Computed values

formula  symmetry  case  theory  remark  result  observed
Tl₂U₃MoO₁₂  C2/m  -  r²SCAN+U  -  calculated energy band gap 0.96 eV  -
Co₅PtS₈  F4̄3m  for T = 300 K  r2SCAN  -  wavenumber below which modes carry 50% of the heat in a polycrystal with 100 nm grains 76 1/cm; wavenumber below which modes carry 90% of the heat in a polycrystal with 100 nm grains 225 1/cm  -
Ag₂BiO₃  Pnn2  -  r2SCAN  -  44 component of the elastic stiffness tensor in Voigt notation 18.9 GPa; 55 component of the elastic stiffness tensor in Voigt notation 1.7 GPa; 66 component of the elastic stiffness tensor in Voigt notation 19.4 GPa  -
Sr₄Mg₃F₁₄  P6̄2m  -  r2SCAN  -  NLO coefficient d_powder 0.02 pm/V; maximum SHG coefficient d for parallel pump and harmonic polarizations 0.03 pm/V; Miller coefficient 0.015 pm/V  -
YAg2SbS4  P2/m  holes  HSE06+SOC  -  peak thermoelectric power factor per relaxation time at 300 K for a thermopower magnitude of 100 μV/K or more 15 ×10¹⁰ W/(m K² s)  -
RbTbCdTe₃  Cmcm  -  r²SCAN+rVV10  -  Rb RMS displacement per axis at 0 K 0.058 Å; Tb RMS displacement per axis at 0 K 0.039 Å; Cd RMS displacement per axis at 0 K 0.046 Å; Te RMS displacement per axis at 0 K 0.042 Å  -
Ca₂Mn₃O₈  C2/m  -  r²SCAN+U  -  atomic volume 11.5 Å3/atom  volume 11.53 Å³/atom (diffraction)
Cu3NbSe3S  R3m  -  r2SCAN  signs depend on the cell's orientation  piezoelectric constant e15 0.07 C/m²; piezoelectric constant e22 0.08 C/m²; piezoelectric constant e31 0.06 C/m²; piezoelectric constant e33 -0.16 C/m²  -